First-principles data

According to r2SCAN, intermetallic InBi (P4/nmm, #129) (+0.8% biaxial strain in the (110) plane) has a strain perpendicular to the (110) plane of -0.692 %. At the r2SCAN+D3(BJ)-ATM level, Ca2YTe3 (P-3m1) shows an E_form of -1.81 eV/atom. According to r2SCAN+SOC, intermetallic MoPd₈ (I4/mmm, #139) (+1.5% biaxial strain in the (001) plane, other dimensions held) (remark: doubtful: the average over energy may be far from the value at the Fermi level itself, and can even change the other way) has a density of electronic states g(E) within roughly 0.2 eV on either side of the Fermi level of 0.815 states/eV per atom. According to HSE06, ordered Zr₀.₅Ti₀.₅C (P-3m1, #164) has an E_form of -0.95 eV/atom. According to LAK, Sr₃ZnTaNbO₉ (P3m1, #156) (remark: doubtful: it includes the strain energy of another functional's geometry) has an E_form of -3.13 eV/atom. At the r2SCAN level, Ti₂MnCdC (titanium manganese cadmium carbide) (P4/mmm, #123) (remark: doubtful: a missing or small moment may come from starting with too little spin, or none) shows an E_form of -0.27 eV/atom. At the rev-vdW-DF2+SOC level, MnFeGe (manganese iron germanide) (Pmmn, #59) shows a magnetic moment per atom of 1.64 μ_B/atom. At the PBEsol level, K3SiCl7 (P4/mbm) shows an electron effective mass of 0.99 m_e. At the GFN1-xTB (tight binding) level, In5Ga2BN8 (P3m1) shows a volume of 14.7 Å^3/atom. At the r2SCAN level, intermetallic Ag₂CuAl₄ (R-3m, #166) shows a ρ of 5.681 g/cm³, a mean nearest-neighbour (NN) spacing of 2.600 angstrom, a cell parameter a of 4.305 angstrom, a unit cell dimension c of 21.16 angstrom and an Ag-site bond length averaged over the 11 nearest neighbours of 2.755 angstrom. According to MACE-MPA-0+D3(BJ) (machine-learned potential), ordered In₀.₂₅Al₀.₇₅Te (P6₃mc, #186) has a volume of 31.6 Å^3/atom. At the MACE-MPA-0 (machine-learned potential) level, Y₃SiN (Cmcm, #63) shows an E_form of -1.03 eV/atom. According to PBEsol+SOC, intermetallic La₂Pt (R-3m, #166) has a density of electronic states g(E) within roughly 0.2 eV on either side of the Fermi level of 1.141 states/eV per atom and an average Fermi velocity of 3.124 10⁵ m/s. At the HSE06+D3(BJ) level, C₁₁H₂₀As₂O₃ (P1, #1) shows a calculated E_g^dir of 4.201 eV. According to MACE-MPA-0 (machine-learned potential), Na6CdSn2 (C2/m) (remark: without LO-TO splitting) has a highest optical phonon frequency at Γ of 172 cm⁻¹. According to PET-OMAD-S (machine-learned potential), TlPbBr3 (R-3c) has an energy relative to the Pnma phase of 48.33 meV per atom. At the PBEsol+DMFT level, intermetallic ZnNi₅ (R32, #155) shows a largest persistent d-electron local moment in the paramagnet of 0.261 μ_B, a largest instantaneous d-shell magnetic moment of 1.016 μ_B and a QP mass enhancement of 2.123. At the evGW@r2SCAN level, NiMoF₆ (nickel molybdenum fluoride) (R-3, #148) (-1.2% uniaxial strain along [0001]) shows a calculated E_g^dir of 4.493 eV. At the PBEsol level, ScFeBC (P4/nmm) shows a density of electronic states g(E) within roughly 0.2 eV on either side of the Fermi level of 0.400 states/eV per atom, a spin polarisation of the electronic states near the Fermi level of -22.88 %, a maximum local spin moment of 1.714 μ_B, a magnetocrystalline anisotropy energy E_MCA (positive favors an easy axis) of 0.032 meV per atom, a volumetric magnetocrystalline anisotropy K_mc (positive for easy axis, negative for easy plane) of 0.487 MJ/m³ and a m_L (most magnetic element) of 0.045 μ_B. At the DD-RSH-CAM level, Sn3Si2GeN8 (Cm) (at 10 GPa) shows a calculated E_g^dir of 3.100 eV. According to SevenNet-l3i5 (machine-learned potential), Zr₃S₄Te₂ (C2/m, #12) (remark: doubtful: it includes the strain energy of another functional's geometry) has an E_form of -1.30 eV/atom. According to PET-OMat-S (machine-learned potential), intermetallic MoRu₄Co₃ (Cmm2, #35) has an E_form of 0.08 eV/atom. At the r2SCAN level, PtNi (R-3m) (spins alternating (10-11) planes) shows a magnetic moment per atom of 0.00 μ_B/atom. When PtNi (disordered, Fm-3m) is measured, the saturation moment per atom is 0.25 μB (disordered, vibrating sample magnetometer). According to PET-OMat-S (machine-learned potential), YCuSTe (P2₁/c, #14) has an E_form of -1.17 eV/atom. According to SevenNet-l3i5 (machine-learned potential), GdCoGe₃ (gadolinium cobalt germanide) (I4mm, #107) has a G_H of 21.96 GPa, an isotropic Young's modulus in the Voigt–Reuss–Hill (VRH) scheme of 61.39 GPa, a single-crystal elastic constant C11 of 143.3 GPa, a single-crystal elastic constant C12 of 85.77 GPa, a single-crystal elastic constant C13 of 80.14 GPa and a single-crystal elastic constant C33 of 123.3 GPa. At the HSE06+D3(BJ) level, ZrNiAs (zirconium nickel arsenide) (Cmcm, #63) (+1.6% biaxial strain in the (001) plane) shows a density of electronic states g(E) within roughly 0.2 eV on either side of the Fermi level of 0.569 states/eV per atom. At the PBEsol level, NaFeS₂ (sodium iron sulfide) (I-42d, #122) shows a volume of 22.0 Å^3/atom. When NaFeS2 (I222) is measured, the volume is 22.84 Å³/atom (diffraction). According to HSE12s+SOC, intermetallic W₂Ir₃Ru₃ (P-3m1, #164) has a volume of 13.9 Å^3/atom. At the PBEsol level, BiMnF₆ (bismuth manganese fluoride) (R-3, #148) (remark: doubtful: it relaxed to a cell whose proportions differ from the given one's by over 8%) shows a density of electronic states g(E) within roughly 0.2 eV on either side of the Fermi level of 0.316 states/eV per atom, a spin polarisation of the electronic states near the Fermi level of 100 % and a maximum local spin moment of 3.673 μ_B. According to PBEsol, Si3CGe2 (Imm2) (at 6 GPa) has a density of electronic states g(E) within roughly 0.2 eV on either side of the Fermi level of 0.101 states/eV per atom. According to HSE06, Nb5W2 (R-3m) (on the lattice of V5W2) has a density of electronic states g(E) within roughly 0.2 eV on either side of the Fermi level of 0.610 states/eV per atom. According to optB88-vdW, NaHg₂GaS₄ (sodium mercury gallium sulfide) (C2, #5) (remark: doubtful: it includes the strain energy of another functional's geometry) has a configurational energy (I-42m ordering taken as zero) of 20.24 meV per atom.